formula  space group  system  theory  remark  calculated widest gap near the Fermi level [eV]  calculated gap between filled and empty levels [eV]  experimental value
Ca4GeN4  P21/c  -  HSE06  -  2.500  2.500  -
GeSi<sub>3</sub>  No. 6  neutral Ge vacancy defect (site 3 of 3), cell size N<sub>atoms</sub> = 24  HSE06@PBE  doubtful: the cells may differ in a second way, such as a distortion that only some of them made, so their differences needn't come from the stated change  0.755  0.755  -
InAlP2  P-4m2  neutral In vacancy, under -1% of biaxial strain in the (001) plane, 32-atom cell  AM05  -  1.208  0.000  In0.5Al0.5P (zincblende random alloy, F-43m): smallest direct gap = 2.6 eV (film, low-temperature optical absorption)
Ge4STe3  Cm  Sb substituting for S, 1 in 4  LDA  -  0.268  0.000  -
LuAl3O6  R3  -  HSE06  -  6.950  6.950  -
2H-WSe2  P63/mmc  neutral Li interstitial, under +1% of biaxial strain in the (0001) plane, 24-atom cell  PBE+D3(BJ)  -  0.792  0.000  WSe2 (P63/mmc): band gap = 1.2 eV (n-type)
InGaSeTe  P3m1  -  PBE+D3(BJ)  -  0.235  0.235  -
Ge<sub>3</sub>Si<sub>11</sub>  No. 44  -  PBEsol  -  0.365  0.365  -
MgZnTe2  P3m1  neutral Mg vacancy, 36-atom cell  PBEsol  -  1.187  0.000  -
Ti<sub>2</sub>ZrHfO<sub>8</sub>  No. 6  -  PW91  -  3.379  3.379  -
Ge<sub>3</sub>N<sub>4</sub>  No. 220  O incorporated on the N sublattice, substitution level 1/16  rSCAN  -  1.827  0.000  -
SnGe<sub>3</sub>Si<sub>2</sub>N<sub>8</sub>  No. 6  neutral N vacancy defect (site 8 of 8), cell size N<sub>atoms</sub> = 28  PBE  -  1.161  0.000  -